With HSE06, we obtain for zinc metatitanate (R-3) a theoretical electronic band gap of 3.83 eV. As measured, ZnTiO3 (phase not stated) has a band gap of 3.8 eV (approximate value, photocatalyst powder).
Calculations on InAlAs2 (P3m1) (-3% biaxial strain in the (11-20) plane, other dimensions held) with HSE06 yield a lowest optical phonon frequency at Γ (imaginary shown as negative) of 48.85 cm^-1.
With rev-vdW-DF2, we obtain for W<sub>4</sub>VB<sub>6</sub> (Cmmm) (remark: doubtful: it includes the strain energy of another functional's geometry) an enthalpy of formation of -0.46 eV per atom.
Calculations on GeSiO<sub>4</sub> (Fdd2) (+3% uniaxial strain along [001]) with SevenNet-l3i5+D3(BJ) (machine-learned potential) yield a strain energy of 2.746 meV per atom and an axial stress under uniaxial loading (tensile positive) of 2.031 GPa.
Calculations on UNiP<sub>2</sub> (P4/nmm) (+0.5% biaxial strain in the (001) plane) with PET-OMat-S (machine-learned potential) yield a cell volume per atom of 15.9 Å3/atom.
Calculations on anatase-type zirconium dioxide with LDA yield a conduction-band effective mass of 0.60 m_e.
With r2SCAN+SOC, we obtain for LuGa<sub>3</sub> (I4/mmm) (remark: doubtful: it includes the strain energy of another functional's geometry) an enthalpy of formation of -0.46 eV per atom. Experiment gives LuGa3 (Pm-3m) a formation enthalpy of -209 kJ/mol (high-temperature direct synthesis calorimetry).
Calculations on AgCu<sub>3</sub>Ga<sub>3</sub> (I4mm) with r2SCAN+SOC yield a theoretical electronic band gap of 0.00 eV.
With r2SCAN, we obtain for Y<sub>6</sub>Cu<sub>2</sub>ZnAg<sub>3</sub> (I4mm) an enthalpy of formation of -0.31 eV per atom.
Calculations on RbKAg<sub>2</sub>Cl<sub>6</sub> (P-1) with TASK yield a reflectance at 589 nm of 5.901 %, a n(589 nm) of 1.362, an optical constant k at λ = 589 nm of 0.459, a n(193 nm) of 1.668 and an optical constant k at λ = 193 nm of 0.047.
Calculations on CoV (Pm-3m) with HSE06 yield a theoretical electronic band gap of 0.00 eV.
Calculations on Ta7CrAu4 (I4mm) with PET-OMat-S (machine-learned potential) yield a cell volume per atom of 17.5 Å3/atom.